Computed values

Crystal & Symmetry & Case & Functional & Result & expt. \\
\hline
BaCaHf$_{2}$O$_{6}$ & Amm2 & - & PBE0 & calculated lowest direct bandgap 6.397 eV & - \\
In$_{2}$TaNbO$_{8}$ & P2 & - & HSE06 & strong-absorption onset (α = 10 μm⁻¹) 5.406 eV; power reflection coefficient at 589 nm 12.81 %; real refractive index (589 nm) 2.115; imaginary refractive index (589 nm) 0.000; real refractive index (193 nm) 2.807; imaginary refractive index (193 nm) 1.038 & - \\
Rb$_{2}$NaMnH$_{6}$ & P$\bar{3}$m1 & - & SevenNet-0 (machine-learned potential) & Hill shear modulus 6.99 GPa; aggregate Young's modulus Y (VRH) 16.90 GPa; elastic constant C$_{11}$ 22.06 GPa; elastic constant C$_{12}$ 6.16 GPa; elastic constant C$_{13}$ 3.14 GPa; elastic constant C$_{33}$ 18.70 GPa & - \\
Sr$_{3}$V$_{2}$O$_{8}$ & R$\bar{3}$m & under uniaxial strain of -0.75% in the [1$\bar{1}$00] direction & HSE06 & calculated E$_{g}$ 5.24 eV & unstrained Sr3V2O8 (R-3m): band gap = 3.75 eV (powder, UV-vis diffuse reflectance) \\